formula; space group; system; functional; remark; result; measured
Ag2ScGaSSe3; P1; -; PET-OMAD-S (machine-learned potential); -; lowest Γ-point phonon frequency excluding acoustic modes (imaginary reported as negative) 22.94 cm^-1; -
nickel boride Ni₂B; P6₃/mmc, hexagonal; -; HSE06 hybrid DFT; -; mean atomic volume 9.1 A^3/atom; Ni2B (I4/mcm): volume = 8.82 Å³/atom (diffraction)
Zr₃Hf₂TiGe₂Si; Amm2, orthorhombic; -; DFT-LDA; -; DOS within ~0.4 eV of EF 0.709 states/eV per atom; -
intermetallic Nb₆IrSn; Pm-3, cubic; -; HSE06 hybrid DFT; -; lowest Γ-point phonon frequency excluding acoustic modes (imaginary reported as negative) 112.3 cm^-1; -
MnSF; P3m1, trigonal; -; r²SCAN+SOC; not the ground state; calculated Eg 0.00 eV; -
ordered Ba₀.₂₅Sr₀.₇₅S; P4/mmm, tetragonal; -; HSE06 hybrid DFT; -; calculated Eg 3.20 eV; -
ordered Zn₀.₅Cd₀.₅SnP₁.₅As₀.₅; P1, triclinic; -; MACE-MPA-0 (machine-learned potential); -; mean atomic volume 25.4 A^3/atom; -
zinc cadmium tin oxide ZnCdSn₃O₈; Cm, monoclinic; -; MACE-MPA-0 (machine-learned potential); -; "VRH shear modulus G 30.30 GPa; modulus of elasticity (Hill average) 83.45 GPa; ω_max(Γ) of the simulation cell 618.4 cm^-1; Hill-averaged Poisson ratio 0.377; polycrystalline longitudinal sound velocity 4.964 km s⁻¹; transverse wave speed cT in a polycrystalline solid 2.206 km s⁻¹"; -
CsRbHOCl; P1; -; SevenNet-l3i5 (machine-learned potential); -; mean atomic volume 30.0 A^3/atom; -
1T-NbSe₂; -; -; MN12-SX; -; "DOS within ~0.2 eV of EF 0.492 states/eV per atom; Fermi-surface average of vF 5.479 10⁵ m/s"; -
MgHg₂TeSSe; P2₁, monoclinic; -; DFT (PBEsol); -; conduction-band effective mass 0.05 mₑ; -
lithium nickel phosphide LiNiP; P4/nmm, tetragonal; -; HISS; -; DOS within ~0.2 eV of EF 0.465 states/eV per atom; -
TeO3; P6322; -; DFT (PBEsol); -; ΔE (vs. R-3c phase) 69.50 meV/atom; -
potassium lithium bismuth antimonide K₂Li₄BiSb; Pmm2, orthorhombic; [001] axis strained uniaxially by -1.5%; r2SCAN meta-GGA; -; "energy difference ΔE with respect to the unstrained lattice 0.251 meV/atom; axial stress under uniaxial loading (tensile positive) -0.194 GPa"; -
KPN₂; Fd-3m, cubic; in the unit cell of RbPN₂; PBEsol0; -; calculated direct gap Eg,dir 4.352 eV; -
RbGaBr3; C2/m; -; PET-OMat-S (machine-learned potential); -; mean atomic volume 40.3 A^3/atom; -
sodium silver lithium antimonide NaAgLiSb; P6₃mc, hexagonal; -; DFT (PBEsol); -; E_form -0.33 eV atom⁻¹; -
In2ZnZrN4; Pm; -; DFT (PBEsol); -; "harmonic mean of the directional hole effective masses 0.368 mₑ; VRH shear modulus G 48.56 GPa; modulus of elasticity (Hill average) 130.5 GPa; Hill-averaged Poisson ratio 0.344; polycrystalline longitudinal sound velocity 5.678 km s⁻¹"; -
intermetallic ZrNi₂Cu; I-4m2, tetragonal; -; DFT-LDA; -; E_form -0.36 eV atom⁻¹; -
ordered MgZn₀.₂₅Cd₀.₇₅In; P-43m, cubic; -; HSE12s; -; mean atomic volume 24.8 A^3/atom; -
AlBAs2; P-4m2; -2% biaxial strain in the (100) plane; PET-OMAD-S (machine-learned potential); -; "direction-averaged lattice contribution to the thermal conductivity at 300 K 35.48 W/m·K; phonon thermal conductivity κph in the plane normal to c at 300 K 44.61 W/m·K; lattice contribution to the c-axis thermal conductivity at 300 K 17.21 W/m·K; isotopically pure lattice thermal conductivity κ_pure at 300 K, averaged over x, y and z 36.15 W/m·K"; -
Ag₂CdGeSeSTe₂; Cm, monoclinic; -; HSE06 hybrid DFT; -; calculated Eg 0.53 eV; -
m-HfO₂; -; under an applied pressure of 6 GPa; RS-DDH; -; calculated Eg 6.30 eV; HfO2 (monoclinic, P21/c) at ambient pressure: band gap = 6.0 eV (approximate)
titanium zirconium molybdenum nitride TiZr₂MoN₄; P3m1, trigonal; -; HSE06 hybrid DFT; -; magnetic moment per atom 0.19 μB/atom; -